We ran PBEsol on Ba2Pt2Al3 (space group #12) and found that its bulk elastic modulus is 69 GPa.
We ran HSE06 on ZrIr2Cu (space group #123) and found that its C33 is 337.3 GPa, its C44 is 124.0 GPa and its Poisson's ratio from the Hill-averaged bulk and shear moduli is 0.301.
We ran PBEsol on the (11-20) facet of RuIr3 (space group #166) (6.7 Å film) and found that its theoretical electronic band gap is 0.0 eV.
When a substitutional silicon impurity at the aluminum site (Si_Al) (next to 6 Ag and 4 Al) in YAg7Al5 (space group #5) (1 in 10) is calculated with PBEsol, the electronic DOS in a window of about ±0.4 eV centered on the Fermi energy is 0.292 states/eV per atom.
We ran HSE12s on a neutral palladium vacancy (V_Pd) (site 1 of 3) in Pd3NiSe6 (space group #146) (30-atom cell) and found that its electronic DOS in a window of about ±0.4 eV centered on the Fermi energy is 0.420 states/eV per atom.
When a substitutional copper impurity at the zinc site (Cu_Zn) (site 1 of 2) in ordered Cd0.4Zn0.6Se (space group #119) (1 in 9) is calculated with PET-MAD-S 1.6 (machine-learned potential), the ΔE_sub is 1.6 eV.
We ran HSE06 on the (010) facet of Pd3AgTe (space group #11) (9.4 Å film) (remark: doubtful: it includes the strain energy of another functional's geometry) and found that its surface formation energy is 0.7 J m-2.
When InCdTiCl6 (space group #149) is calculated with r2SCAN, the hole effective mass (harmonic mean over directions) is 4.178 m₀ and the highest spin moment of any atom is 0.880 μ_B.
When the neutral iridium self-interstitial (Ir_i) in Y4Ir7Ge6 (space group #229) (34-atom cell) is calculated with HSE06, the electronic DOS in a window of about ±0.4 eV centered on the Fermi energy is 0.282 states/eV per atom.
We ran HSE06+D3 on a sheet of HfZrS4 (space group C2/c) (1 layer) and found that its E_vac − E_CBM is 5.0 eV.
When a substitutional ruthenium impurity at the iron site (Ru_Fe) in ferric fluoride (FeF3) (space group #141) (1 in 8) is calculated with PBEsol, the ΔE_sub is 2.3 eV.
When Co4NiSi5 (space group #83) is calculated with LDA, the electronic DOS in a window of about ±0.4 eV centered on the Fermi energy is 0.598 states/eV per atom, the spin polarization near EF is -4.34 % and the highest spin moment of any atom is 0.143 μ_B.
When a substitutional tantalum impurity at the molybdenum site (Ta_Mo) (site 2 of 2) in β-magnesium molybdate (1 in 4) is calculated with HSE06, the a-axis length is 10.28 Å, the unit-cell edge length b is 9.410 Å, the c-axis length is 7.045 Å, the average of the 4 shortest interatomic distances from the doping site is 1.843 Å and the ΔV/V (per-atom volumes) is 1.090 %.
When the (100) facet of YCo2BGe (space group #107) (7.4 Å film) is calculated with r2SCAN, the work function Φ is 3.7 eV.
When a neutral sulfur vacancy (V_S) (next to 6 Pb) in MgPb3S4 (space group #166) (32-atom cell, from the pure elements) is calculated with r2SCAN, the formation enthalpy is 2.4 eV.
When the (11-20) facet of FrYO2 (space group #194) (3.5 Å film) is calculated with PBEsol, the E_vac − E_CBM is 1.4 eV.
We ran PET-OMAD-S (machine-learned potential) on a neutral zinc vacancy (V_Zn) in Mg10Zn3Ga3 (space group #189) (32-atom cell, from the pure elements) and found that its formation enthalpy is 0.4 eV.
We ran r²SCAN+D3(BJ) on Ge substituting for P in SnP2O6F2 (space group P-3) (1 in 6) and found that its a-axis length is 5.048 Å, its c-axis length is 6.717 Å, its average of the 4 shortest interatomic distances from the doping site is 1.732 Å and its ΔV/V (per-atom volumes) is 2.501 %.
We ran MS-PBEl on neutral hydrogen at an interstitial site (H_i) in Y6Al2N (space group #225) (36-atom cell) and found that its electronic DOS in a window of about ±0.4 eV centered on the Fermi energy is 0.762 states/eV per atom.
When a neutral tin vacancy (V_Sn) (6-fold site) in Mn3Sn2S2 (space group #166) (28-atom cell) is calculated with PBEsol, the average outward relaxation of the first-neighbor shell around the defect is 0.092 Å and the maximum displacement of a host atom from its unrelaxed position is 0.107 Å.
We ran HSE06 on a substitutional molybdenum impurity at the tantalum site (Mo_Ta) in a sheet of PtTa2Se6 (1 in 6) and found that its electronic DOS in a window of about ±0.4 eV centered on the Fermi energy is 0.145 states/eV per atom.
We ran PET-OMat-S (machine-learned potential) on a neutral sulfur-on-selenium antisite (S_Se) (site 2 of 3) in WMoSSe3 (space group #25) (48-atom cell, from the pure elements) (remark: doubtful: it includes the strain energy of another functional's geometry) and found that its formation enthalpy is -0.4 eV.
We ran PBEsol on a neutral titanium vacancy (V_Ti) in dimagnesium titanate (Mg2TiO4) (space group #55) (28-atom cell) and found that its total spin magnetic moment of the cell is 3.938 μ_B and its highest spin moment of any atom is 0.536 μ_B.
We ran optB88-vdW on Sr3V2O8 (space group R-3m) and found that its theoretical electronic band gap is 3.7 eV. Experimentally, Sr3V2O8 (R-3m) has a band gap of 3.45 eV (powder, 295 K, UV-visible diffuse reflectance).